Calculations on Pt7Pb (space group Fm-3m) (-2% (110) biaxial strain) with r²SCAN yield a volume of 16.2 Å³/atom.
With HSE06, we obtain for BeMg2SSe2 (space group Imm2) a volume of 21.7 Å³/atom.
Calculations on Co2B (space group I4/mcm) ([110] axis strained uniaxially by -0.5%) with PBEsol yield a volume of 8.4 Å³/atom. When unstrained Co2B (I4/mcm) is measured, the volume is 8.85 Å³/atom (diffraction).
With r²SCAN, we obtain for TiMo3N4 (space group P2/m) (+4.5% (001) biaxial strain) a volume of 10.6 Å³/atom.